Calculated properties

Calculations on AlGe₄N₅ (space group Cmc2₁) with r²SCAN yield an average volume per atom of 13.0 A^3/atom.
Calculations on SrHfAs2 (space group R-3m) with r²SCAN yield an incompressibility of 74 GPa.
Calculations on Bi₂RhCo (space group Pmm2) with r2SCAN+rVV10 yield a formation energy per atom of 0.17 eV/atom.
Calculations on LiCu₂BP₂O₁₀H₂ (space group C2/c) with r²SCAN yield a maximum magnetic moment on an individual atom of 0.72 μ_B, a magnetisation μ0M of 0.13 T and an energy of the lowest non-ferromagnetic order relative to the ferromagnetic state of 1 meV per magnetic atom.
With r²SCAN, we obtain for MnIrSi (space group Pnma) a shear elastic modulus of 92 GPa and a Young's modulus (Y) of 235 GPa.
Calculations on Nb₅Mn₂O₄ (space group I4/mmm) with r²SCAN yield a calculated band gap of 0.00 eV.
Calculations on PdHfGe (space group P-62m) with r²SCAN yield a D_calc of 11.75 g/cm³, an energy relative to the most stable decomposition products of 37 meV per atom, a cohesive energy of 5.60 eV/atom and a DOS at the Fermi level of 0.24 per eV per atom.
Calculations on ScRuN (space group P4/mmm) with r²SCAN yield a net magnetization of 0.00 μB/atom.
With HSE, we obtain for CsSi (space group I4₁/acd) a calculated band gap of 1.75 eV.
With rev-vdW-DF2, we obtain for S (space group R-3) an average volume per atom of 25.5 A^3/atom. When S (Fddd) is measured, the volume is 25.78 Å³/atom (diffraction).
With r²SCAN, we obtain for Be₄AlHC₂O (space group P6₃mc) a formation energy per atom of -0.70 eV/atom.
With r²SCAN, we obtain for Mo₃MnN₂ (space group Imm2) a net magnetization of 0.48 μB/atom.
With r²SCAN, we obtain for ReN (space group P6₃/mmc) a D_calc of 17.06 g/cm³, an energy relative to the most stable decomposition products of 399 meV per atom, a cohesive energy of 5.84 eV/atom and a DOS at the Fermi level of 0.43 per eV per atom.
With r²SCAN, we obtain for a (210) slab of ScAgBa₂O₄ (space group P4/mmm) a surface energy σ of 0.94 J/m^2.
Calculations on MoMg₃N₄ (space group P2/c) with DD-RSH-CAM with spin-orbit coupling yield a calculated minimum direct energy gap less the fundamental gap with the dielectric-dependent range-separated hybrid DD-RSH-CAM of 0.26 eV.
Calculations on AgTlF₄ (space group R-3m) with r²SCAN yield a shear elastic modulus of 20 GPa and a Young's modulus (Y) of 54 GPa.
Calculations on Ir₂Os₃V₉B₂₂ (space group P-6m2) (NSP calculation) with r²SCAN yield an average volume per atom of 8.7 A^3/atom.
With r2SCAN+rVV10, we obtain for Bi₃GaAg₃Sc (space group R3m) a formation energy per atom of -0.01 eV/atom.
Calculations on Mn2GeSe4 (space group Pnma) with r2SCAN+rVV10 yield a net magnetization of 0.00 μB/atom.
Calculations on Al₂GaScO₆ (space group R3) with r²SCAN yield an incompressibility of 221 GPa.
Calculations on ZrPdCa₂O₆ (space group C2/m) with r²SCAN yield a D_calc of 5.20 g/cm³, an energy relative to the most stable decomposition products of 50 meV per atom and a cohesive energy of 5.69 eV/atom.
With HSE, we obtain for ZnY₆Ge₂S₁₄ (space group P3) an average volume per atom of 21.0 A^3/atom.
With r²SCAN, we obtain for the (102) surface of Mn4Ir3Al4 (space group P4/mmm) a work function φ of 4.04 eV.
Calculations on rock-salt LaAs with r²SCAN yield a shear elastic modulus of 44 GPa and a Young's modulus (Y) of 109 GPa.
Calculations on a (001) slab of RuCoSmCaSi₂ (space group P4/nmm) with r²SCAN yield a surface energy σ of 0.56 J/m^2.
Calculations on Al₃Pt₂Si (space group Pn-3m) with r²SCAN yield a D_calc of 8.29 g/cm³, an energy relative to the most stable decomposition products of 8 meV per atom, a cohesive energy of 5.36 eV/atom and a DOS at the Fermi level of 0.31 per eV per atom.
With r²SCAN, we obtain for BiSr₃O₅ (space group P-1) an average volume per atom of 17.2 A^3/atom.
Calculations on SnMg₂PBr₃ (space group P-3m1) with r2SCAN+rVV10 yield a formation energy per atom of -1.19 eV/atom.
Calculations on a (310) slab of Ni₂Fe (space group Cmcm) with r²SCAN yield a work function φ of 4.66 eV.
With r²SCAN, we obtain for Bi₂Ba₄O₉ (space group P2₁/c) a relative mass loss Δm/m0 for the first O₂ release step of 1.4 %.
Calculations on Ti₂ZnGeS₆ (space group Pmn2₁) (NSP calculation) with r2SCAN+rVV10 yield an average volume per atom of 20.8 A^3/atom.
Calculations on Cr₃NiO₆ (space group I4₁/amd) with r2SCAN+U yield a formation energy per atom of -1.98 eV/atom.